Computed values

Calculations on the (001) facet of Ti2GeSe (space group Pmma, No. 51) with r2SCAN+rVV10 yield a specific surface energy of 1.37 J/m².
Calculations on indium gallium telluride (In2Ga7Te9) (space group C2/m, No. 12) with HISS yield a HISS-predicted energy gap of 2.02 eV and a computed smallest vertical gap relative to the band gap Eg, both from HISS of 0.14 eV.
With r²SCAN, we obtain for calcium copper silicide (Ca2CuSi3) (space group P6/mmm, No. 191) a K0 of 73 GPa.
Calculations on wurtzite AlSb with r²SCAN yield a shear modulus of 32 GPa and an elastic modulus (E) of 80 GPa. Experiment gives AlSb (F-43m) a shear modulus of 31.9 GPa and a Young's modulus of 83 GPa (polycrystal, 298 K).